Computed values

MnPt [P4/mmm], +2.25% uniaxial deformation along [100] by PBEsol+DMFT => largest long-lived d-shell local moment in the paramagnetic state 3.805 μ_B, highest instantaneous on-site magnetic moment of the d electrons 3.928 μ_B
ordered PbSe0.5Te0.5 [P4/nmm] by rev-vdW-DF2 => density 8.047 g/cm3, mean NN distance 3.099 Å, cell length a 4.492 Å, unit cell dimension c 12.70 Å, average Pb-site bond length (first coordination sphere) 3.168 Å
MgYRh2Si2 [P-3m1] by r2SCAN+SOC => average volume per atom 17 Å³ per atom
C4H10N4Se2 [P-1], pressure: 4 GPa by rVV10 (remark: doubtful) => hole eff. mass (directional harmonic avg.) 1.458 m_0
Ni3HfSi4 [Pm] by r2SCAN => average DOS within approximately ±0.2 eV of the Fermi level 0.374 states/eV per atom
In4BiS3 [I4/mmm] by PET-MAD-S 1.6 (machine-learned potential) => frequency of the lowest Γ-point optical mode (negative values denote imaginary frequencies) -75.42 cm^-1
InN, +0.75% (0001) biaxial strain by GFN1-xTB (tight binding) (remark: without LO-TO splitting) => maximum zone-center phonon frequency (no LO-TO splitting) 427 cm^-1 [observed: InN (F-43m): highest zone-centre phonon 457 cm⁻¹ (film, Raman scattering)]
O2BrF [Cc] by HSE06+BSE => exciton binding energy (lowest direct state) 3.103 eV
SrO [Pm-3m], at 5 GPa by rSCAN => computed direct band gap 3.354 eV [observed: SrO (Fm-3m): smallest direct gap 5.79 eV (at X, at an unstated temperature, by optical measurements, on a single crystal)]
Ba2P2O5 [P4/mmm], using the Ba2V2O5 cell parameters by r2SCAN => mean NN distance 2.126 Å, ⟨d⟩ from the P site to its 5 NNs 1.939 Å
AlZnSr6 [Cmmm] by SevenNet-l3i5 (machine-learned potential) => frequency of the lowest Γ-point optical mode (negative values denote imaginary frequencies) 42.38 cm^-1
TiVPtS6 [Cm], -3% biaxial strain in the (010) plane, other dimensions held by rev-vdW-DF2 => largest local spin magnetic moment μ_spin 0.882 μ_B, strain-induced change in total energy 12.98 meV per atom, ⟨σ∥⟩ (tension positive) -3.855 GPa